{"formula": "rock-salt ZnO", "sg": "Fm-3m", "xc": "PBE+D3(BJ)", "mean atomic volume [Å^3/atom]": 9.9, "lab value": "ZnO (P63mc): volume 11.90 Å³/atom (293 K, diffraction)"}
{"formula": "Al2SSe", "sg": "#11", "xc": "PBE+D3(BJ)", "hole effective mass (harmonic mean over directions) [m_0]": 0.486, "modulus of rigidity (Hill average) [GPa]": 14.07, "isotropic Young's modulus in the Voigt–Reuss–Hill (VRH) scheme [GPa]": 34.79, "Voigt-Reuss-Hill Poisson ratio ν_VRH": 0.236}
{"formula": "B2Al2Sb3As", "sg": "R3m", "xc": "DFT (PBE)", "ρ [g cm⁻³]": 4.689, "mean nearest-neighbour distance [Å]": 2.394, "lattice parameter a [Å]": 3.981, "unit-cell edge length c [Å]": 39.93, "avg. NN distance at the B site (4 neighbors) [Å]": 2.364}
{"formula": "CoTi", "sg": "#221", "xc": "RPBE", "mean atomic volume [Å^3/atom]": 13.7}
{"formula": "O9Sr3Ti2Zr", "sg": "#123", "case": "(001) biaxial strain, ε = -1.5%", "xc": "DFT (PBE)", "lattice parameter a [Å]": 3.978, "unit-cell edge length c [Å]": 12.12, "ρ [g cm⁻³]": 5.140, "mean nearest-neighbour distance [Å]": 2.134, "minimum first-shell coordination distance d_min of O [Å]": 1.947, "distance from O to its farthest first-shell neighbor [Å]": 2.145}
{"formula": "Ag2CO3", "sg": "#12", "xc": "DFT (PBE)", "hole effective mass (harmonic mean over directions) [m_0]": 1.385}
{"formula": "Cl2Mn", "sg": "#12", "case": "shear strain of +1.5% between the [010] and [100] directions", "xc": "DFT-LDA", "largest local spin magnetic moment μ_spin [μ_B]": 4.259, "strain energy [meV/atom]": 0.316, "shearing stress [GPa]": 0.329}
{"formula": "Mn2O6SnTi", "sg": "#146", "xc": "DFT (PBE)", "me* [m_0]": 1.26}
{"formula": "Ir3O8Ti", "sg": "#10", "case": "+2% [001] uniaxial strain", "xc": "DFT-LDA", "mean atomic volume [Å^3/atom]": 10.4}
{"formula": "O8Ti3Zr", "sg": "#8", "case": "(010) biaxial strain, ε = +3%", "xc": "DFT (PBEsol)", "mean atomic volume [Å^3/atom]": 12.5}
{"formula": "Sn3GeSe4", "case": "sheet", "xc": "r2SCAN meta-GGA", "remark": "doubtful: it includes the strain energy of another functional's geometry", "formation enthalpy [eV per atom]": -0.12}
{"formula": "tetragonal WO3", "sg": "P4/ncc", "case": "-1.5% uniaxial strain along [110]", "xc": "DFT (PBEsol)", "avg. transverse strain εT [%]": -0.282}
{"formula": "CdMgO4Sn2", "sg": "#6", "xc": "rev-vdW-DF2", "lattice parameter a [Å]": 5.079, "lattice parameter b [Å]": 3.554, "unit-cell edge length c [Å]": 7.652, "ρ [g cm⁻³]": 5.408, "mean nearest-neighbour distance [Å]": 2.087, "angle between the a and c axes of the conventional cell [degrees]": 103.1}
{"formula": "As2In5N3", "sg": "#119", "xc": "PET-OMat-S (machine-learned potential)", "bulk modulus [GPa]": 79}
{"formula": "W2NbCrN4", "sg": "P3m1", "xc": "r2SCAN meta-GGA", "ρ [g cm⁻³]": 12.04, "mean nearest-neighbour distance [Å]": 2.130, "lattice parameter a [Å]": 2.840, "unit-cell edge length c [Å]": 22.45, "avg. NN distance at the Nb site (6 neighbors) [Å]": 2.228}
{"formula": "NiPd", "sg": "#59", "case": "alternating spin-up and spin-down (010) planes", "xc": "DFT-LDA", "mean atomic volume [Å^3/atom]": 12.2}